DFT results

PBEsol run on Si4C3Ge (space group Cm), +1% uniaxial strain along [001] finished: density of states within about 0.2 eV of the Fermi level = 0.114 states/eV per atom, energy relative to the unstrained cell = 0.986 meV/atom, uniaxial stress, positive in tension = 2.501 GPa
revTPSS run on rhombohedral HfNbCN (space group R3m) finished: density of states within about 0.2 eV of the Fermi level = 0.320 states/eV per atom, mean Fermi velocity = 6.887 10⁵ m/s
LDA run on tetragonal V₂O₂Se (space group I4₁md), under an applied pressure of 4.5 GPa finished: density of states within about 0.2 eV of the Fermi level = 0.842 states/eV per atom, largest spin moment on one atom = 0.000 μB
r2SCAN run on monoclinic palladium nickel platinum silicide Pd₂Ni₂PtSi₃ (space group Pm) finished: density of states within about 0.2 eV of the Fermi level = 0.432 states/eV per atom
LDA run on cubic Cu (space group Fm3̄m) finished: density of states within about 0.2 eV of the Fermi level = 0.301 states/eV per atom, mean Fermi velocity = 10.83 10⁵ m/s
PBEsol run on cubic VFe₂Hf intermetallic (space group Fm3̄m) finished: density of states within about 0.2 eV of the Fermi level = 0.946 states/eV per atom, mean Fermi velocity = 2.605 10⁵ m/s, spin polarisation near the Fermi level = 60.15 %, shear modulus (Hill average) = 58.94 GPa, Young's modulus (Hill average) = 161.1 GPa, elastic constant C11 = 314.1 GPa
PBEsol run on cubic double perovskite Sr₂MnWO₆ (space group Fm3̄m) finished: density of states within about 0.2 eV of the Fermi level = 0.313 states/eV per atom, spin polarisation near the Fermi level = 18.95 %, largest spin moment on one atom = 3.474 μB [measured: Sr2MnWO6 (P21/c): ordered moment 4.54 μB (for Mn, 2.4 K, neutron powder diffraction)]
r2SCAN run on rhombohedral lead osmium arsenide PbOsAs₂ (space group R3m), under an applied pressure of 4 GPa finished: density of states within about 0.2 eV of the Fermi level = 0.652 states/eV per atom, mean Fermi velocity = 4.516 10⁵ m/s
PBEsol run on trigonal SiSn (space group P3m1), under biaxial strain of +3% in the (0001) plane, other dimensions fixed finished: density of states within about 0.2 eV of the Fermi level = 0.139 states/eV per atom
PBE run on orthorhombic barium strontium ruthenium oxide BaSrRu₂O₆ (space group Imm2) finished: density of states within about 0.2 eV of the Fermi level = 0.384 states/eV per atom, spin polarisation near the Fermi level = -41.95 %, largest spin moment on one atom = 1.331 μB
PBE run on NbSSe, sheet, +1.5% uniaxial strain in its plane, at right angles to a shortest lattice vector, other dimensions held finished: density of states within about 0.2 eV of the Fermi level = 0.954 states/eV per atom, energy relative to the unstrained cell = 2.279 meV/atom, uniaxial stress, positive in tension = 1.368 N/m
PBEsol run on tetragonal TiTaRu₂ intermetallic (space group P4/mmm), under an applied pressure of 4 GPa finished: density of states within about 0.2 eV of the Fermi level = 0.749 states/eV per atom, mean Fermi velocity = 3.226 10⁵ m/s
PBEsol run on trigonal vanadium nitride V₂N₃ (space group P3̄m1) finished: density of states within about 0.2 eV of the Fermi level = 0.471 states/eV per atom
PBE run on FeCoPdAu (space group Pmmm) finished: density of states within about 0.2 eV of the Fermi level = 0.831 states/eV per atom, mean Fermi velocity = 3.157 10⁵ m/s, spin polarisation near the Fermi level = -67.93 %, largest spin moment on one atom = 3.029 μB
LDA run on orthorhombic titanium tungsten niobium carbide TiW₂NbC₄ (space group Pmm2), under an applied pressure of 15 GPa finished: density of states within about 0.2 eV of the Fermi level = 0.633 states/eV per atom
optB88-vdW run on monoclinic Ru₂PtNi intermetallic (space group P2/m) finished: density of states within about 0.2 eV of the Fermi level = 1.557 states/eV per atom, mean Fermi velocity = 3.019 10⁵ m/s
PBEsol run on rhombohedral In₂CN (space group R3̄m) finished: density of states within about 0.2 eV of the Fermi level = 0.357 states/eV per atom
r2SCAN run on Ni4SiGe3 (space group Pm), +2% uniaxial strain along [010] finished: density of states within about 0.2 eV of the Fermi level = 0.266 states/eV per atom, energy relative to the unstrained cell = 2.126 meV/atom, uniaxial stress, positive in tension = 2.410 GPa
r2SCAN+rVV10 run on beta′-CdAg finished: density of states within about 0.2 eV of the Fermi level = 0.242 states/eV per atom, mean Fermi velocity = 15.16 10⁵ m/s, shear modulus (Hill average) = 22.71 GPa, Young's modulus (Hill average) = 63.17 GPa, elastic constant C11 = 101.6 GPa, elastic constant C12 = 93.75 GPa
revPBE run on NbN (space group Fm-3m) finished: density of states within about 0.2 eV of the Fermi level = 0.465 states/eV per atom, mean Fermi velocity = 8.501 10⁵ m/s, shear modulus (Hill average) = 120.4 GPa, Young's modulus (Hill average) = 318.3 GPa, elastic constant C11 = 619.3 GPa, elastic constant C12 = 138.1 GPa [measured: shear modulus 165 GPa (Voigt average of elastic constants measured by neutron scattering), Young's modulus 400 GPa (sound velocity), C11 608 GPa (295 K, neutron scattering), C12 134 GPa (295 K, neutron scattering)]
r2SCAN+rVV10 run on orthorhombic Ni₃Cu₃In₂ intermetallic (space group Pmm2) finished: density of states within about 0.2 eV of the Fermi level = 0.498 states/eV per atom
r2SCAN run on CaY (space group Pm-3m) finished: density of states within about 0.2 eV of the Fermi level = 1.640 states/eV per atom, mean Fermi velocity = 2.305 10⁵ m/s
r2SCAN+rVV10 run on hexagonal tantalum tungsten sulfide TaWS₄ (space group P6̄m2) finished: density of states within about 0.2 eV of the Fermi level = 0.374 states/eV per atom
MS2 run on tetragonal Ti₂AgAl intermetallic (space group P4/mmm), same cell size and shape as Ti₂RuAl finished: density of states within about 0.2 eV of the Fermi level = 0.987 states/eV per atom, mean Fermi velocity = 1.900 10⁵ m/s
rev-vdW-DF2 run on trigonal ReSSe (space group P3̄m1) finished: density of states within about 0.2 eV of the Fermi level = 0.656 states/eV per atom, shear modulus (Hill average) = 24.36 GPa, Young's modulus (Hill average) = 62.33 GPa, elastic constant C11 = 116.8 GPa, elastic constant C12 = 10.85 GPa, elastic constant C13 = 32.92 GPa
PBEsol run on trigonal InGa₃N₃As (space group P3m1) finished: density of states within about 0.2 eV of the Fermi level = 0.121 states/eV per atom
LDA run on orthorhombic Se (space group Pmma), +3% (001) biaxial strain finished: density of states within about 0.2 eV of the Fermi level = 0.514 states/eV per atom, mean Fermi velocity = 9.395 10⁵ m/s
revTPSS run on NbMoAl4 (space group F222), at 15 GPa finished: density of states within about 0.2 eV of the Fermi level = 0.754 states/eV per atom
PBE+SOC run on rhombohedral copper magnesium selenide CuMgSe₂ (space group R3m) finished: density of states within about 0.2 eV of the Fermi level = 0.603 states/eV per atom, mean Fermi velocity = 3.427 10⁵ m/s
LDA run on tetragonal hafnium zirconium titanium nitride Hf₂ZrTi₂N₅ (space group I4/mmm), under biaxial strain of +1.5% in the (001) plane, other dimensions fixed finished: density of states within about 0.2 eV of the Fermi level = 0.410 states/eV per atom
vdW-DF-cx run on hexagonal calcium copper phosphide CaCuP (space group P6₃/mmc), under biaxial strain of +1% in the (0001) plane, other dimensions fixed finished: density of states within about 0.2 eV of the Fermi level = 0.123 states/eV per atom
PBE run on Cu3Au-type PtCu₃ finished: density of states within about 0.2 eV of the Fermi level = 0.444 states/eV per atom, Drude plasma energy (mean over directions) = 6.508 eV, resistivity times mean free path, ρλ (mean over directions) = 9.016 10⁻¹⁶ Ω m²